Crystal; Symmetry; Case; experiment; Method; Remark; Result
Ba4YSbO8; Cmmm; -; -; PBE0; -; computed band gap 5.44 eV
LaCu2As2; P-3m1; -; -; MACE-MPA-0 (machine-learned potential); without LO-TO splitting; highest optical phonon frequency at Γ 177 cm^-1
Ti3Ru2Ir; I4/mmm; +2.4% equibiaxial strain in (001), other strain components zero; -; DFT (PBEsol); -; "average DOS within approximately ±0.4 eV of the Fermi level 0.948 states/eV per atom; E_strained − E_unstrained 24.23 meV/atom; mean biaxial stress (tension positive) 11.33 GPa"
antiperovskite La3InN; -; ε_biax = +4.5% in the (001) plane; unstrained La3InN (Pm-3m): volume 26.96 Å³/atom (diffraction); SCAN; -; mean atomic volume 28.6 Å³ per atom
B19 TiAu; Pmma; +1.5% uniaxial strain along [010]; -; LDA (VWN); -; net spin moment 0.26 μB per atom
Co2AgS4; Fd-3m; under an applied pressure of 2.5 GPa; -; r2SCAN meta-GGA; -; "a-axis lattice constant 9.631 angstrom; D_calc 5.263 g/cm3; average nearest-neighbor distance ⟨dNN⟩ 2.267 angstrom; shortest bond length from S to its first coordination sphere 2.247 angstrom; maximum distance from S to its first-shell neighbors 2.387 angstrom; volume change -2.089 %"
Pb2YFe3O8; P4/mmm; on the lattice of Ba2YFe3O8; -; DFT (PBEsol); -; "average DOS within approximately ±0.4 eV of the Fermi level 0.412 states/eV per atom; electron spin polarization in an energy window around EF -60.19 %; maximum site-projected spin moment 3.174 Bohr magnetons"
germanium carbide (GeC); R3m; constrained to the SiC lattice; -; HSE06 hybrid DFT; -; computed Eg^dir 4.830 eV
Ag8CuIn3; P3m1; -; -; MS-B86bl; -; mean atomic volume 18.7 Å³ per atom
MoRu2; C2/m; uniaxial strain ε = +1% along [100]; -; r2SCAN+rVV10; -; average DOS within approximately ±0.2 eV of the Fermi level 0.790 states/eV per atom
CrSiO3; Pmma; magnetic ordering: UUD; -; vdW-DF2; -; "maximum site-projected spin moment 3.533 Bohr magnetons; magnetic energy difference ΔE vs. the FM-start calculation -88.08 meV per Cr atom"
CaMgO4; P-1; P-1-type order, 58% pairs of dissimilar atoms; -; HSE06 hybrid DFT; -; formation energy -1.85 eV atom⁻¹
Ag7In; Fm-3m; -; -; PET-OMat-S (machine-learned potential); -; bulk modulus 84 GPa
PdSe2; P63/mmc; -; -; rVV10; -; "average DOS within approximately ±0.2 eV of the Fermi level 0.606 states/eV per atom; total energy relative to the octahedrally coordinated 1T polytype 250.5 meV/atom"
Bi2LaInO6; R3; -; -; WC; -; electron band mass 0.91 mₑ
Sr4Pd8Bi3Sb; Fmm2; +3% equibiaxial strain in (010), other strain components zero; -; HSE06 hybrid DFT; -; "average DOS within approximately ±0.4 eV of the Fermi level 0.296 states/eV per atom; E_strained − E_unstrained 15.37 meV/atom; mean biaxial stress (tension positive) 3.107 GPa"
B8P6SbAs; Amm2; uniaxial strain ε = -3.6% along [001]; -; DFT (PBEsol); -; mean atomic volume 12.2 Å³ per atom
bismuth indate (BiInO3); Pnma; -; -; DFT (PBEsol); -; formation energy -1.46 eV atom⁻¹
Mn3Al2Sn; Cmmm; -; -; PBEsol+DMFT; -; "max. long-lived d moment (PM state) 2.471 Bohr magnetons; largest instantaneous d-shell magnetic moment 2.893 Bohr magnetons"
ordered Ga0.5Al0.5Ni; Fm-3m; -; -; DFT-LDA; -; formation energy -0.57 eV atom⁻¹
Au8AgIn2; C2/m; -; -; r2SCAN meta-GGA; -; average DOS within approximately ±0.4 eV of the Fermi level 0.280 states/eV per atom
ordered PtSi0.25Ge0.75; Pmm2; -; -; r2SCAN meta-GGA; -; formation energy 0.35 eV atom⁻¹
Hf2RuPdP2; P-4m2; -; -; PET-OMat-S (machine-learned potential); without LO-TO splitting; highest optical phonon frequency at Γ 295 cm^-1
Ti2Mo5Co; Pmmm; uniaxial strain ε = +2% along [100]; -; DFT (PBEsol); -; "average DOS within approximately ±0.2 eV of the Fermi level 0.789 states/eV per atom; electron spin polarization in an energy window around EF 9.48 %; maximum site-projected spin moment 0.864 Bohr magnetons; E_strained − E_unstrained 4.963 meV/atom; uniaxial tensile stress (negative in compression) 5.263 GPa"
C10H4Bi2S2; P2_1/c; ε_biax = -1% in the (001) plane; -; r2SCAN+D3(BJ); -; "maximum distance from S to its first-shell neighbors 1.740 angstrom; εzz (z normal to the (001) plane) 0.571 %"
Zr6C2O; P4_2/mnm; -; -; DFT (PBEsol); -; "C33 328.7 GPa; C44 104.7 GPa; isotropic Poisson ratio (VRH) 0.280; polycrystalline P-wave velocity 6.569 km/s; transverse acoustic velocity vT in polycrystalline form 3.631 km/s; Debye temperature ΘD from the average sound velocity 475.4 K"
V2MoSn; Ama2; +1.5% biaxial strain in the (010) plane; -; r2SCAN meta-GGA; doubtful: the average over energy may be far from the value at the Fermi level itself, and can even change the other way; average DOS within approximately ±0.2 eV of the Fermi level 0.548 states/eV per atom
C12H8AuN5O3; C2; -; -; rVV10; -; mean atomic volume 11.3 Å³ per atom
C6H28N6S6Pb2; P-1; -; -; DFT-LDA; -; computed Eg^dir 1.904 eV
RhC6N6H3; P-31m; -; -; GLLB-SC; -; direction-averaged hole mass mh (harmonic mean) 3.627 mₑ
NbMoW4CN5; Pm; -; -; HSE06 hybrid DFT; -; formation energy -0.33 eV atom⁻¹
Mn2RuGaN; P4/mmm; -; -; r2SCAN meta-GGA; -; mean atomic volume 12.4 Å³ per atom